First-principles data

Calculations on SnH3Cl in No. 36 (at 1 GPa) with r2SCAN+D3(BJ) yield a cell volume per atom of 16.3 Å³/atom.
With DFT (LDA), we obtain for WN2 in No. 166 a cell volume per atom of 9.5 Å³/atom.
Calculations on monoclinic AlNbO4 (-0.75% uniaxial strain along [010]) with DFT-HSE06 yield a cell volume per atom of 11.6 Å³/atom.
Calculations on Ca5S4Se in C2/m with DFT-PBEsol yield a cell volume per atom of 23.0 Å³/atom.
Calculations on Ag2CdSiSe3Te in No. 8 (at 0.5 GPa) with MACE-MPA-0 (machine-learned potential) yield a cell volume per atom of 27.7 Å³/atom.
Calculations on ordered MnSn0.5Ge0.5 in No. 107 with r2SCAN+SOC yield a cell volume per atom of 14.9 Å³/atom.
With DFT-PBEsol, we obtain for Ti5Al2C3 in No. 166 (+1% biaxial strain in the (11-20) plane) a cell volume per atom of 13.1 Å³/atom.
Calculations on Mg6TiS8 in No. 225 with r2SCAN+rVV10 yield a cell volume per atom of 18.3 Å³/atom.
Calculations on Fe3N in No. 182 with DFT (LDA) yield a cell volume per atom of 9.3 Å³/atom. Experimentally, Fe3N (P6322) has a volume of 10.58 Å³/atom (diffraction).
With r2SCAN+D3(BJ), we obtain for As4Te3 in No. 166 a cell volume per atom of 25.5 Å³/atom.
With Stillinger-Weber (force field), we obtain for ordered Cd0.5Zn0.5Se0.75Te0.25 in No. 156 a cell volume per atom of 26.4 Å³/atom.
Calculations on wurtzite ZnPo with BLYP yield a cell volume per atom of 35.3 Å³/atom. In experiments on ZnPo (F-43m), the volume is 31.39 Å³/atom (diffraction).